| Formula | Symmetry | System | expt. | Theory | Remark | Result |
|---|---|---|---|---|---|---|
| boron subphosphide | R-3m | Pb-on-P substitution (Pb_{P}), site fraction 1/4 | undoped B6P (R-3m): band gap 3.35 eV | DFT-PBEsol | - | calculated largest energy gap near the Fermi level 1.512 eV; calculated energy gap between occupied and unoccupied states 0.000 eV |
| InGaS3 | Cm | Cd-on-In substitution (Cd_{In}) (6-fold site), x_Cd = 16.7% | undoped InGaS3 (P61): band gap 2.73 eV (imaging spectroscopic ellipsometry) | HSE06@PBE | - | calculated largest energy gap near the Fermi level 1.235 eV; calculated energy gap between occupied and unoccupied states 1.235 eV; net spin magnetization integrated over the cell 1 Bohr magnetons; largest atomic spin magnetic moment 0.279 Bohr magnetons |
| barium titanate | Cmm2 | neutral Ti self-interstitial (Ti_{i}), +2.4% biaxial strain in the (110) plane, 30-atom supercell | undoped BaTiO3 (P4mm): band gap 3.1 eV (powder, diffuse reflectance) | hybrid DFT (HSE06) | doubtful: the moment doesn't fit the electron count, so bands are partly filled on this k-mesh | calculated largest energy gap near the Fermi level 2.390 eV; calculated energy gap between occupied and unoccupied states 0.000 eV; net spin magnetization integrated over the cell 3.5 Bohr magnetons; largest atomic spin magnetic moment 0.996 Bohr magnetons |
| WMoS2Se2 | - | atomically thin sheet, in-plane strain ε_xx = ε_yy = +2.25% | - | revPBE | - | calculated largest energy gap near the Fermi level 1.355 eV; calculated energy gap between occupied and unoccupied states 1.355 eV |
| ZnSiO3 | C2/m | - | - | DFT (LDA) | - | calculated largest energy gap near the Fermi level 3.044 eV; calculated energy gap between occupied and unoccupied states 3.044 eV |
| GeSi2N4 | Pm | - | - | HSE06@PBE | - | calculated largest energy gap near the Fermi level 5.044 eV; calculated energy gap between occupied and unoccupied states 5.044 eV |
| ScGa3Al2N6 | Cm | C-on-N substitution (C_{N}) (next to 2 Ga and 2 Sc), x_C = 16.7% | - | DFT (r2SCAN) | - | calculated largest energy gap near the Fermi level 1.934 eV; calculated energy gap between occupied and unoccupied states 0.000 eV |
| rhombohedral tungsten disulfide | - | Cr-on-W substitution (Cr_{W}), site fraction 1/16 | undoped WS2 (3R, R3m): optical gap 2.07 eV | hybrid DFT (HSE06) | doubtful | calculated largest energy gap near the Fermi level 1.227 eV; calculated energy gap between occupied and unoccupied states 1.227 eV |
| WSTe | - | Sb-on-Te substitution (Sb_{Te}) in a sheet, x_Sb = 14.3% | - | hybrid DFT (HSE06) | - | calculated largest energy gap near the Fermi level 1.184 eV; calculated energy gap between occupied and unoccupied states 0.000 eV |
| monoclinic zirconia | - | Hf-on-Zr substitution (Hf_{Zr}), site fraction 1/8 | undoped ZrO2 (P21/c): band gap 5.5 eV | HSE06@PBE | - | calculated largest energy gap near the Fermi level 5.575 eV; calculated energy gap between occupied and unoccupied states 5.575 eV |
| silica | I4/mcm | neutral Si vacancy defect (Vac_{Si}), 24-atom host supercell | undoped SiO2 (quartz, P3121): band gap 9.0 eV (approximate) | DFT (LDA) | - | calculated largest energy gap near the Fermi level 4.034 eV; calculated energy gap between occupied and unoccupied states 0.147 eV |
| cristobalite-type BAsO4 | I-4 | - | - | DFT-PBEsol | - | calculated largest energy gap near the Fermi level 4.360 eV; calculated energy gap between occupied and unoccupied states 4.360 eV |
| In2ScGaO6 | R3 | Sn substituting for Ga, 1 in 4 | - | DFT-PBE | - | calculated largest energy gap near the Fermi level 2.244 eV; calculated energy gap between occupied and unoccupied states 0.000 eV |
| ordered MgS0.5Se0.5 | P-4m2 | P-on-Se substitution (P_{Se}), site fraction 1/8 | - | DFT (r2SCAN) | - | calculated largest energy gap near the Fermi level 2.626 eV; calculated energy gap between occupied and unoccupied states 0.000 eV |
| monoclinic AlNbO4 | C2/m | - | - | HSE06@PBE | - | calculated largest energy gap near the Fermi level 5.540 eV; calculated energy gap between occupied and unoccupied states 5.540 eV |
| Zn4SSeTe2 | Amm2 | - | - | PBE+D3(BJ)+U | - | calculated largest energy gap near the Fermi level 1.096 eV; calculated energy gap between occupied and unoccupied states 1.096 eV |